Benchmark for C16H18CuO10 (P-1)

Volume
- calculated, r2SCAN+rVV10: 9.02 Å³/atom
- experiment: 9.82 Å³/atom (293 K, diffraction)